Computed values

formula, space group, case, method, formation enthalpy [eV atom⁻¹], measured
Bi2YO4Cl, P4/mmm, -, r²SCAN+rVV10, -2.31, -
BiCuSr, P63/mmc, -, r²SCAN+rVV10, -0.64, -
LiLaSn, Pnma, -, PBEsol, -0.69, -
DyRbO2, R-3m, -, r2SCAN, -2.98, -
LiTiO(PO4), Pnnm, -, r2SCAN, -2.73, -
YPdH, Cmcm, no spin, r2SCAN, -0.76, -
ThPd2GeSi, I4mm, -, r²SCAN+rVV10, -0.92, -
SnIn2Rh2, P3m1, -, r2SCAN, -0.47, -
HfCs2O3, Cmcm, -, HSE06, -2.50, -
rhombohedral CaC6, -, -, r²SCAN+rVV10, -0.07, -
Ti2CP2, R-3m, -, r2SCAN, -0.78, -
ilmenite-type MgGeO3, R-3, -, r2SCAN, -2.34, MgGeO3 (phase not stated): formation enthalpy = -1208.3 kJ/mol (298 K)
Ra2RuH6, P-3m1, -, r²SCAN+rVV10, -0.53, -
Rh3GaTe6, P-31m, -, r2SCAN, -0.37, -
CsCl-type RhSc, -, -, PBE, -1.01, formation enthalpy = -189 kJ/mol
K3BiO4, P2/c, -, r²SCAN+rVV10, -1.49, -